GGA-PBEsol gives trigonal MgZn5S4Se2 (No. 156) (remark: without LO-TO splitting) a highest-frequency Γ mode without LO–TO splitting of 387 1/cm. MACE-MPA-0+D3(BJ) (machine-learned potential) gives orthorhombic CClF3 (No. 36) (remark: doubtful: it relaxed to a cell whose proportions differ from the given one's by over 8%; without LO-TO splitting) a highest-frequency Γ mode without LO–TO splitting of 1056 1/cm. PET-OMat-S (machine-learned potential) gives orthorhombic Mn2B2Si (No. 65) (under biaxial strain of -0.8% in the (001) plane) (remark: without LO-TO splitting) a highest-frequency Γ mode without LO–TO splitting of 873 1/cm. r²SCAN gives monoclinic BaNb2O6 (No. 12) (-1.6% axial strain in the [001] direction) (remark: without LO-TO splitting) a highest-frequency Γ mode without LO–TO splitting of 854 1/cm. GGA-PBEsol gives BaBi2O6 (P-31m) (remark: without LO-TO splitting) a highest-frequency Γ mode without LO–TO splitting of 554 1/cm. r²SCAN gives orthorhombic V5Ga (No. 65) (remark: without LO-TO splitting) a highest-frequency Γ mode without LO–TO splitting of 318 1/cm. HSE06 predicts that NiAs-type BaO (No. 194) (-1.2% axial strain in the [1-100] direction) (remark: without LO-TO splitting) has a highest-frequency Γ mode without LO–TO splitting of 439 1/cm. As measured, unstrained BaO (Fm-3m) has a highest zone-centre phonon of 146 cm⁻¹ (infrared TO mode). LDA gives YLiO2 (R-3m) (remark: without LO-TO splitting) a highest-frequency Γ mode without LO–TO splitting of 818 1/cm. r²SCAN predicts that cubic La3SnO (No. 221) (under biaxial strain of -0.8% in the (001) plane) (remark: without LO-TO splitting) has a highest-frequency Γ mode without LO–TO splitting of 354 1/cm. GGA-PBEsol gives cubic TiRuAl2 (No. 225) (remark: without LO-TO splitting) a highest-frequency Γ mode without LO–TO splitting of 346 1/cm. SevenNet-0 (machine-learned potential) predicts that Ca2Rh3Cu2B4 (Fmmm) (remark: without LO-TO splitting) has a highest-frequency Γ mode without LO–TO splitting of 582 1/cm. GGA-PBEsol gives lonsdaleite Ge (+2% axial strain in the [1-100] direction) (remark: without LO-TO splitting) a highest-frequency Γ mode without LO–TO splitting of 284 1/cm. As measured, unstrained Ge (4-layer polytype, P63/mmc) has a highest zone-centre phonon of 299 cm⁻¹ (powder, Raman).